hexagonal Fe9F29 [P63/m] by r2SCAN+U → largest atomic moment 4.08 μB, magnetisation 0.12 T, lead of parallel spins over the best other order -130 meV per magnetic atom
tetragonal Y3Fe4Rh2Ge2Si4 [I4/mmm] by r2SCAN meta-GGA (remark: the magnetic order is undecided) → largest atomic moment 2.71 μB, magnetisation 0.50 T, size of the spin polarisation at Fermi level 25 %, lead of parallel spins over the best other order 2 meV per magnetic atom
hexagonal Cr2ZnC [P63/mmc] by r2SCAN meta-GGA → largest atomic moment 1.45 μB, magnetisation 0.00 T, size of the spin polarisation at Fermi level 0.00 %, lead of parallel spins over the best other order -96 meV per magnetic atom
cubic Ta3V [Pm-3n] by r2SCAN meta-GGA → largest atomic moment 1.46 μB, magnetisation 0.00 T, size of the spin polarisation at Fermi level 0.00 %, lead of parallel spins over the best other order -69 meV per magnetic atom
NbFe4Ru2Al5 [P2/m] by r2SCAN meta-GGA → largest atomic moment 2.10 μB, magnetisation 0.00 T, size of the spin polarisation at Fermi level 0.00 %, lead of parallel spins over the best other order -25 meV per magnetic atom
orthorhombic Sr2LaCoO5 [Pna21] by HSE06 hybrid DFT → largest atomic moment 2.84 μB, magnetisation 0.00 T, lead of parallel spins over the best other order -4 meV per magnetic atom
tetragonal Cu2CoGeS4 [I-42m] by r2SCAN meta-GGA → largest atomic moment 2.25 μB, magnetisation 0.00 T, lead of parallel spins over the best other order -28 meV per magnetic atom
orthorhombic CoMnO3(OH) [Pmn21] by r2SCAN meta-GGA → largest atomic moment 2.41 μB, magnetisation 0.00 T, lead of parallel spins over the best other order -37 meV per magnetic atom
KNiO2 [C2/c] by r2SCAN+U → largest atomic moment 0.81 μB, magnetisation 0.00 T, lead of parallel spins over the best other order -1 meV per magnetic atom
Na3MnO4 [Pmn21] by r2SCAN+U (remark: the magnetic order is undecided) → largest atomic moment 1.57 μB, magnetisation 0.20 T, lead of parallel spins over the best other order 0.0 meV per magnetic atom
CrVO4 [Cmm2] by r2SCAN+U → largest atomic moment 2.32 μB, magnetisation 0.00 T, lead of parallel spins over the best other order -11.5 meV per magnetic atom; vs experimental value: CrVO4 (Cmcm): ordered moment 2.1 μB (powder, for Cr, 4.2 K, low-resolution neutron diffraction)
orthorhombic LuVBi2 [Cmcm] by r2SCAN+rVV10 → largest atomic moment 1.60 μB, magnetisation 0.00 T, size of the spin polarisation at Fermi level 1 %
hexagonal FeBi [P6/mmm] by r2SCAN+rVV10 → largest atomic moment 3.00 μB, magnetisation 0.00 T, size of the spin polarisation at Fermi level 0.00 %, lead of parallel spins over the best other order -47 meV per magnetic atom
orthorhombic Mn2Pd [Cmcm] by r2SCAN meta-GGA → largest atomic moment 3.90 μB, magnetisation 0.00 T, size of the spin polarisation at Fermi level 0.00 %, lead of parallel spins over the best other order -225 meV per magnetic atom
Cu2ZrRuO6 [Pmn21] by r2SCAN meta-GGA → largest atomic moment 0.62 μB, magnetisation 0.00 T
triclinic La2AlCr2N5 [P-1] by r2SCAN meta-GGA (remark: the magnetic order is undecided) → largest atomic moment 2.44 μB, magnetisation 0.16 T, size of the spin polarisation at Fermi level 16 %, lead of parallel spins over the best other order -34 meV per magnetic atom
MnCo3 [P63/mmc] by r2SCAN meta-GGA → largest atomic moment 3.37 μB, magnetisation 2.22 T, size of the spin polarisation at Fermi level 71 %, lead of parallel spins over the best other order 38 meV per magnetic atom; vs experimental value: Co0.75Mn0.25 (alloy, Fm-3m): ordered moment 0.6 μB (for Co, average moment), saturation moment per atom 0.5 μB (magnetisation)
monoclinic Ca3YTiNb3O12 [Pc] by r2SCAN meta-GGA → largest atomic moment 0.44 μB, magnetisation 0.00 T, size of the spin polarisation at Fermi level 0.00 %, lead of parallel spins over the best other order -8 meV per magnetic atom
GdCuZn2Cr8S16 [R3m] by r2SCAN meta-GGA → largest atomic moment 6.98 μB, magnetisation 0.00 T, lead of parallel spins over the best other order -1 meV per magnetic atom
tetragonal NbTeF2 [P4/mmm] by r2SCAN+rVV10 (remark: the magnetic order is undecided) → largest atomic moment 0.63 μB, magnetisation 0.14 T, size of the spin polarisation at Fermi level 5 %, lead of parallel spins over the best other order 0.0 meV per magnetic atom
hexagonal FeGa [P63/mmc] by r2SCAN meta-GGA → largest atomic moment 2.75 μB, magnetisation 0.00 T, size of the spin polarisation at Fermi level 0.00 %, lead of parallel spins over the best other order -49 meV per magnetic atom
monoclinic Ga4VO8 [C2/m] by r2SCAN+U (remark: the magnetic order is undecided) → largest atomic moment 0.82 μB, magnetisation 0.08 T, lead of parallel spins over the best other order 0.0 meV per magnetic atom
CaMgRe2O6 [Pmc21] by HSE06 hybrid DFT → largest atomic moment 1.33 μB, magnetisation 0.00 T, lead of parallel spins over the best other order -262 meV per magnetic atom
orthorhombic Nd2Cu2O5 [Pbam] by r2SCAN+U (remark: 4f moments left out) → largest atomic moment 0.60 μB, magnetisation 0.00 T, lead of parallel spins over the best other order -131 meV per magnetic atom